Computed values

Task: estimate the r2SCAN result for CuBiTe2 (R-3m).
Answer: lattice parameter a 4.245 angstrom, unit cell dimension c 20.69 angstrom, theoretical density 8.141 g cm⁻³, mean NN distance 2.929 angstrom, distance from bismuth to the closest atom in its first coordination shell 3.155 angstrom and maximum first-shell bond length around bismuth 3.155 angstrom

Task: estimate the r2SCAN result for monoclinic Nb2VN3 (C2/m, No. 12) ((001)-plane biaxial strain: +1%).
Answer: lattice parameter a 12.14 angstrom, unit cell dimension b 2.947 angstrom, unit cell dimension c 7.368 angstrom, theoretical density 7.619 g cm⁻³, mean NN distance 2.127 angstrom and distance from niobium to the closest atom in its first coordination shell 2.095 angstrom

Q: What does PBE give for hexagonal W5MoN6 (P-6m2, No. 187)?
A: The lattice parameter a is 2.870 angstrom, the unit cell dimension c is 17.42 angstrom, the theoretical density is 14.69 g cm⁻³, the mean NN distance is 2.190 angstrom, the distance from tungsten to the closest atom in its first coordination shell is 2.158 angstrom and the maximum first-shell bond length around tungsten is 2.213 angstrom.

Q: What does PBEsol give for In6P5Sb (Cm) (-0.5% uniaxial strain along [100])?
A: The lattice parameter a is 18.34 angstrom, the unit cell dimension b is 4.233 angstrom, the unit cell dimension c is 8.494 angstrom, the theoretical density is 4.996 g cm⁻³, the mean NN distance is 2.564 angstrom and the distance from phosphorus to the closest atom in its first coordination shell is 2.535 angstrom.

Task: estimate the PBE result for a sheet of HfTiSiGeTe8.
Answer: lattice parameter a 3.957 angstrom, unit cell dimension b 10.92 angstrom, mean NN distance 2.713 angstrom and thickness t measured between outermost atomic centres 7.268 angstrom

Task: estimate the PBEsol result for cubic YZrRh4 (F-43m, No. 216) (at 15 GPa).
Answer: lattice parameter a 7.211 angstrom, theoretical density 10.48 g cm⁻³, mean NN distance 2.696 angstrom and average distance from the Rh site to its 6 nearest neighbors 2.550 angstrom

Task: estimate the PBE+D3(BJ) result for Ga2TeSe (R3m) (+2.25% uniaxial strain along [1-100]).
Answer: lattice parameter a 4.001 angstrom, unit cell dimension c 24.13 angstrom, theoretical density 5.223 g cm⁻³, mean NN distance 2.515 angstrom, distance from tellurium to the closest atom in its first coordination shell 2.641 angstrom and maximum first-shell bond length around tellurium 2.651 angstrom

Task: estimate the PBEsol result for HfZrNb2O8 (Pm).
Answer: lattice parameter a 5.348 angstrom, unit cell dimension b 3.279 angstrom, unit cell dimension c 7.809 angstrom, theoretical density 7.396 g cm⁻³, mean NN distance 2.065 angstrom and lattice angle β of the conventional cell 106.9 deg

Task: estimate the PBE result for monoclinic ordered Zr0.5Ti0.5Si (P21/m, No. 11) ((001)-plane biaxial strain: +0.8%).
Answer: lattice parameter a 5.223 angstrom, unit cell dimension b 3.753 angstrom, unit cell dimension c 6.767 angstrom, theoretical density 4.889 g cm⁻³, mean NN distance 2.564 angstrom and distance from silicon to the closest atom in its first coordination shell 2.442 angstrom

Q: What does PBE give for Li2Co12P7 (P-6)?
A: The lattice parameter a is 8.899 angstrom and the unit cell dimension c is 3.451 angstrom.

Q: What does PBE+D3(BJ) give for trigonal NbSeTe (P3m1, No. 156) ((0001)-plane biaxial strain: +2.25%)?
A: The lattice parameter a is 3.592 angstrom, the unit cell dimension c is 25.20 angstrom, the theoretical density is 7.064 g cm⁻³, the mean NN distance is 2.685 angstrom, the distance from niobium to the closest atom in its first coordination shell is 2.603 angstrom and the maximum first-shell bond length around niobium is 2.806 angstrom.

Q: What does PBEsol give for hexagonal Co3NiCu3Zn (P-6m2, No. 187) (at 4 GPa)?
A: The lattice parameter a is 4.943 angstrom, the unit cell dimension c is 4.112 angstrom, the theoretical density is 9.382 g cm⁻³, the mean NN distance is 2.449 angstrom, the distance from copper to the closest atom in its first coordination shell is 2.440 angstrom and the maximum first-shell bond length around copper is 2.513 angstrom.

Q: What does r2SCAN give for orthorhombic Ag2InSn (Cmmm, No. 65) ((010)-plane biaxial strain: -2%)?
A: The lattice parameter a is 6.057 angstrom, the unit cell dimension b is 8.827 angstrom, the unit cell dimension c is 3.092 angstrom, the theoretical density is 9.027 g cm⁻³, the mean NN distance is 3.028 angstrom and the distance from tin to the closest atom in its first coordination shell is 3.028 angstrom.

Task: estimate the PBE result for rhombohedral HfTi2V2N5 (R3m, No. 160) ((0001)-plane biaxial strain: +1.6%).
Answer: lattice parameter a 3.072 angstrom, unit cell dimension c 36.13 angstrom, theoretical density 7.525 g cm⁻³, mean NN distance 2.130 angstrom, distance from vanadium to the closest atom in its first coordination shell 2.077 angstrom and maximum first-shell bond length around vanadium 2.146 angstrom

Q: What does PBE give for orthorhombic ordered In0.5Ga0.5As0.5Sb0.5 (Pmm2, No. 25) ((001)-plane biaxial strain: -2.4%)?
A: The lattice parameter a is 4.256 angstrom, the unit cell dimension b is 4.290 angstrom, the unit cell dimension c is 6.365 angstrom, the theoretical density is 5.447 g cm⁻³, the mean NN distance is 2.601 angstrom and the distance from gallium to the closest atom in its first coordination shell is 2.540 angstrom.

Task: estimate the PBEsol result for tetragonal Ag2NiSn (P4/nmm, No. 129) ((001)-plane biaxial strain: -3%).
Answer: lattice parameter a 4.064 angstrom, unit cell dimension c 7.753 angstrom, theoretical density 10.20 g cm⁻³, mean NN distance 2.696 angstrom, distance from silver to the closest atom in its first coordination shell 2.714 angstrom and maximum first-shell bond length around silver 3.419 angstrom

Task: estimate the PBEsol result for PtNiGe (P63/mmc) (at 10 GPa).
Answer: lattice parameter a 4.037 angstrom, unit cell dimension c 5.385 angstrom, theoretical density 14.27 g cm⁻³, mean NN distance 2.451 angstrom and average distance from the Ge site to its 3 nearest neighbors 2.331 angstrom

Task: estimate the LDA result for cubic Ba2SbTaO6 (Fm-3m, No. 225) (at 2.5 GPa).
Answer: lattice parameter a 8.360 angstrom, theoretical density 7.655 g cm⁻³, mean NN distance 2.186 angstrom, distance from tantalum to the closest atom in its first coordination shell 1.961 angstrom, maximum first-shell bond length around tantalum 1.961 angstrom and relative volume change -1.564 %

Task: estimate the PBEsol result for trigonal MnVP2 (P-3m1, No. 164).
Answer: lattice parameter a 3.116 angstrom, unit cell dimension c 5.903 angstrom, theoretical density 5.613 g cm⁻³ and mean NN distance 2.306 angstrom

Task: estimate the PBE result for orthorhombic CsAuSe (Cmcm, No. 63) (uniaxial [100] strain of +2.4%).
Answer: lattice parameter a 7.533 angstrom, unit cell dimension b 8.754 angstrom, unit cell dimension c 7.336 angstrom, theoretical density 5.613 g cm⁻³, mean NN distance 2.857 angstrom and distance from selenium to the closest atom in its first coordination shell 2.452 angstrom
Measurements on CsAuSe (Cmcm) find a = 7.165, b = 8.625, c = 6.862 Å (diffraction, on the paper's own axes).

Q: What does PBE give for monoclinic ordered AgPTe1.5S1.5 (Cm, No. 8)?
A: The lattice parameter a is 12.03 angstrom, the unit cell dimension b is 7.377 angstrom, the unit cell dimension c is 7.992 angstrom, the theoretical density is 4.384 g cm⁻³, the mean NN distance is 2.323 angstrom and the lattice angle β of the conventional cell is 126.1 deg.

Q: What does PBEsol give for tetragonal PbBi2Te4 (I-4m2, No. 119)?
A: The lattice parameter a is 6.263 angstrom, the unit cell dimension c is 12.49 angstrom, the theoretical density is 7.695 g cm⁻³, the mean NN distance is 3.102 angstrom, the distance from tellurium to the closest atom in its first coordination shell is 3.071 angstrom and the maximum first-shell bond length around tellurium is 3.176 angstrom.
Experiment gives PbBi2Te4 (trigonal, R-3m) a density of 7.92 g/cm³.

Q: What does PBEsol give for an ultrathin sheet of NbMoS4 (uniaxially strained in-plane by +3%, normal to a shortest lattice vector)?
A: The lattice parameter a is 3.211 angstrom, the unit cell dimension b is 5.777 angstrom, the mean NN distance is 2.417 angstrom, the thickness t measured between outermost atomic centres is 3.091 angstrom, the distance from molybdenum to the closest atom in its first coordination shell is 2.406 angstrom and the maximum first-shell bond length around molybdenum is 2.423 angstrom.

Q: What does PBEsol give for D023 hafnium trialuminide (uniaxial [001] strain of +1%)?
A: The lattice parameter a is 3.960 angstrom, the unit cell dimension c is 17.23 angstrom, the theoretical density is 6.378 g cm⁻³, the mean NN distance is 2.800 angstrom, the distance from hafnium to the closest atom in its first coordination shell is 2.801 angstrom and the maximum first-shell bond length around hafnium is 2.993 angstrom.
Measurements on unstrained HfAl3 (I4/mmm) find a = 3.99, c = 17.15 Å (X-ray diffraction) and a density of 6.31 g/cm³ (X-ray).